When a two-dimensional crystal of AgP2VSe6 (space group C2) (1 layer) is calculated with HSE03, the highest spin magnetic moment among all atomic sites is 1.949 Bohr magnetons. When a Rb4IrAuC4(11-20) slab (space group P-3m1) (11.0 Å film) is calculated with DFT-PBE, the surface formation energy is 0.26 J m-2. We ran DFT (LDA) on a rutile germanium dioxide(101) slab (space group P42/mnm) (9.7 Å film) and found that its E_vac − E_CBM is 6.08 eV. When the (001) surface of diamond cubic Si (space group Fd-3m) (13.6 Å film, hydrogen-capped) is calculated with DFT-PBE (remark: doubtful: it includes the strain energy of another functional's geometry), the γ (relative to bulk and molecular H2) is 0.457 J m-2. When a neutral N interstitial in TiSi (space group Cmmm) (32-atom cell, Si-rich) is calculated with MACE-MPA-0 (machine-learned potential), the E_f is -0.74 eV. When the (100) surface of Hf3ZrN4 (space group Imm2) (4.7 Å film) is calculated with DFT-PBE, the average nearest-neighbor distance is 2.111 Å, the slab thickness between the outermost nuclei is 3.058 Å and the shortest interatomic distance is 2.051 Å. We ran BLYP on a neutral O vacancy in K2TaNbO6 (space group Fm-3m) (30-atom cell) (remark: doubtful: the moment doesn't fit the electron count, so bands are partly filled on this k-mesh) and found that its net μ_spin per cell is 0.601 Bohr magnetons and its highest spin magnetic moment among all atomic sites is 0.253 Bohr magnetons. When a neutral O vacancy (next to 1 Si) in Zr2GeSiO8 (space group I-4) (24-atom cell) is calculated with DFT-PBEsol, the maximum atomic displacement in the host lattice is 0.215 Å. We ran PBE+D3(BJ) on a two-dimensional crystal of CuSnO2 (space group P4mm) (4 layers) and found that its average nearest-neighbor distance is 2.027 Å, its separation of the outermost nuclei along the surface normal is 14.46 Å and its mean layer spacing is 4.305 Å. When Ga_P^0 in cubic gallium phosphide (32-atom cell, P-rich) is calculated with DFT-PBEsol, the E_f is 3.50 eV. We ran DFT-PBEsol on Cs4SnPb3Cl12 (space group Im-3m) and found that its volume per atom is 34.9 A^3/atom. When Na5Li3HfO6 (space group R3) is calculated with SevenNet-0 (machine-learned potential), the modulus of rigidity (Hill average) is 35.21 GPa, the modulus of elasticity (Hill average) is 89.18 GPa, the ω_max(Γ) of the simulation cell is 625.7 cm^-1, the νH is 0.266, the polycrystalline P-wave velocity is 5.456 km/s and the transverse wave speed cT in a polycrystalline solid is 3.079 km/s. We ran r2SCAN+rVV10 on TaW2ZrS8 (space group Pmm2) and found that its density of electronic states g(E) within roughly 0.4 eV on either side of the Fermi level is 0.392 states/eV per atom. We ran DFT-PBE on ZnGeAsP (space group I212121) and found that its mass density is 4.619 g cm⁻³, its average nearest-neighbor distance is 2.404 Å, its lattice constant a is 5.593 Å, its length of lattice vector b is 5.640 Å, its c-axis lattice parameter is 11.12 Å and its avg. distance from P to its 4 NNs is 2.388 Å. We ran DFT-PBEsol on H_i^0 in diiron boride (space group I4/mcm) (24-atom cell) and found that its maximum atomic displacement in the host lattice is 0.082 Å. We ran DFT (LDA) on Bi_Ge in GeSi7 (space group Amm2) (1 in 4) (remark: doubtful: it includes the strain energy of another functional's geometry) and found that its substitution energy is 1.37 eV. We ran DFT-r2SCAN on a Ti4VN5(001) slab (space group Immm) (22.2 Å film) and found that its density of electronic states g(E) within roughly 0.2 eV on either side of the Fermi level is 0.496 states/eV per atom. When a 1H-CaAlSi(11-20) slab (10.5 Å film) is calculated with PBE+D3, the density of electronic states g(E) within roughly 0.2 eV on either side of the Fermi level is 0.444 states/eV per atom. When the (100) surface of B3N2As (space group C2/m) (5.4 Å film) is calculated with DFT-PBE, the work function Φ is 5.12 eV. When SrNbRu2Si2 (space group P4mm) is calculated with DFT-PBE, the lattice constant a is 4.091 Å and the c-axis lattice parameter is 7.197 Å. As measured, FeCu (alloy, Fm-3m) has a saturation moment per atom of 1.162 μB (0 K, saturation magnetization). We ran LDA (VWN) on FeCu (space group P4/mmm) and found that its net spin moment is 1.22 μ_B/atom. We ran SevenNet-0 (machine-learned potential) on a hafnium oxysulfide(001) slab (space group P213) (11.3 Å film) and found that its surface formation energy is 1.29 J m-2. When a sheet of Ga2TeSe (space group P3m1) (3 layers) is calculated with DFT (LDA), the cleaving energy is 0.15 J m-2. When a two-dimensional crystal of tin(IV) fluoride (space group I4/mmm) (3 layers) is calculated with r2SCAN+D3(BJ) (remark: doubtful), the cleaving energy is 0.50 J m-2.